Simulation summary

With r2SCAN meta-GGA, we obtain for rhombohedral lanthanum aluminate a calculated minimum direct energy gap of 4.44 eV. In the lab, it shows a band gap of 5.6 eV (single crystal, optical measurement).

Calculations on CaNiF$_{5}$ in C2/m with r²SCAN+U yield a calculated minimum direct energy gap of 1.70 eV.

With HSE06 hybrid DFT, we obtain for NaDySe$_{2}$ in R$\bar{3}$m (remark: 4f levels left out) a calculated minimum direct energy gap of 3.63 eV.

Calculations on β-MnS in F-43m with HSE06 hybrid DFT yield a calculated minimum direct energy gap of 3.39 eV.

Calculations on NaReO$_{4}$ (sodium perrhenate) in Cmcm with HSE06 hybrid DFT yield a calculated minimum direct energy gap of 6.12 eV and a mass density of 4.36 g/cm^3. Measurements on NaReO4 (I41/a) find a density of 5.39 g/cm³.

Calculations on Rb2KLuF6 in P21/c with HSE06 hybrid DFT yield a calculated minimum direct energy gap of 8.26 eV, a mass density of 4.15 g/cm^3 and a decomposition energy ΔE$_{d}$ (compound minus competing phases) of -13 meV/atom.

With HSE06 hybrid DFT, we obtain for Ag$_{2}$AlBS$_{4}$ in I$\bar{4}$ a calculated minimum direct energy gap of 3.41 eV.

With r²SCAN+U, we obtain for CsCr2F5 in Cmmm a calculated minimum direct energy gap of 2.61 eV.

Calculations on MnMo$_{2}$O$_{7}$ in P4$_{2}$/m with DFT (PBE) yield a calculated minimum direct energy gap of 1.93 eV.

With HSE06 hybrid DFT, we obtain for Ag$_{2}$O$_{3}$ (silver(III) oxide) in Fdd2 (non-spin-polarized) a calculated minimum direct energy gap of 2.12 eV and a mass density of 6.90 g/cm^3. When Ag2O3 (Fdd2) is measured, the density is 7.084 g/cm³.

Calculations on CsMnPO$_{4}$ in P$\bar{3}$ with r2SCAN meta-GGA yield a calculated minimum direct energy gap of 3.66 eV.

Calculations on CaMg$_{3}$Cd$_{2}$P$_{4}$ in P$\bar{3}$m1 with HSE06 hybrid DFT yield a calculated minimum direct energy gap of 2.00 eV.

With HSE06 hybrid DFT, we obtain for Ra$_{2}$MgCl$_{6}$ in P2$_{1}$/c a calculated minimum direct energy gap of 6.55 eV.

With HSE06 hybrid DFT, we obtain for LiClO3 in P1 a calculated minimum direct energy gap of 5.19 eV.

Calculations on Cu$_{2}$PtTe$_{2}$I$_{2}$ in P$\bar{3}$m1 with r²SCAN+rVV10 yield a calculated minimum direct energy gap of 0.82 eV.

With HSE06 hybrid DFT, we obtain for AcHCl$_{2}$ in P6$_{3}$/mmc a calculated minimum direct energy gap of 5.94 eV.

With HSE06 hybrid DFT, we obtain for Li$_{7}$Bi$_{2}$S$_{2}$Br$_{9}$ in I4/mmm a calculated minimum direct energy gap of 1.37 eV.

With HSE06 hybrid DFT, we obtain for Al$_{2}$Si$_{3}$O$_{8}$(OH)$_{2}$ in P1 a calculated minimum direct energy gap of 7.35 eV.

With HSE06 hybrid DFT, we obtain for Ac$_{3}$Au$_{3}$Sb$_{4}$ in I$\bar{4}$3d a calculated minimum direct energy gap of 1.03 eV.

Calculations on Mn$_{4}$Fe$_{6}$O$_{12}$Se in I$\bar{4}$3m with r²SCAN+U yield a calculated minimum direct energy gap of 2.58 eV.

Calculations on CsBiO$_{2}$ in C2/c with r²SCAN+rVV10 yield a calculated minimum direct energy gap of 2.65 eV.

With r²SCAN+U, we obtain for NiPd$_{2}$F$_{9}$ in P321 a calculated minimum direct energy gap of 0.20 eV.

Calculations on SrBi2Al2O7 in I4/mmm with r²SCANh yield a calculated minimum direct energy gap of 3.72 eV, a mass density of 8.00 g/cm^3 and a decomposition energy ΔE$_{d}$ (compound minus competing phases) of 79 meV/atom.

With HSE06 hybrid DFT, we obtain for NaNbCl$_{6}$ (sodium hexachloroniobate) in R3 a calculated minimum direct energy gap of 3.41 eV.

With HSE06 hybrid DFT, we obtain for GeMo$_{2}$Si$_{3}$N$_{8}$ in Pm a calculated minimum direct energy gap of 2.44 eV.

With HSE06 hybrid DFT, we obtain for NaAg(NO$_{2}$)$_{2}$ (silver sodium nitrite) in Fdd2 a calculated minimum direct energy gap of 3.94 eV.

With HSE06 hybrid DFT, we obtain for LiMoS2 in P-1 a calculated minimum direct energy gap of 1.64 eV.

With HSE06 hybrid DFT, we obtain for Rb$_{2}$Zn(CO$_{3}$)$_{2}$ in R$\bar{3}$m a calculated minimum direct energy gap of 5.12 eV.

Calculations on Li$_{2}$S (lithium sulfide) in P$\bar{6}$2m with HSE06 hybrid DFT yield a calculated minimum direct energy gap of 4.57 eV, a mass density of 1.81 g/cm^3 and a decomposition energy ΔE$_{d}$ (compound minus competing phases) of 71 meV/atom. Experiment gives Li2S (Fm-3m) a density of 1.66 g/cm³.

With r²SCAN+D4, we obtain for (S2N2)(SF2)2 in C2/m a calculated minimum direct energy gap of 2.10 eV.

With HSE06 hybrid DFT, we obtain for CuFeBr4 in P-42c a calculated minimum direct energy gap of 2.51 eV and a mass density of 3.38 g/cm^3.

With r²SCAN+D4, we obtain for SbBO2F2 in Cc a calculated minimum direct energy gap of 4.54 eV.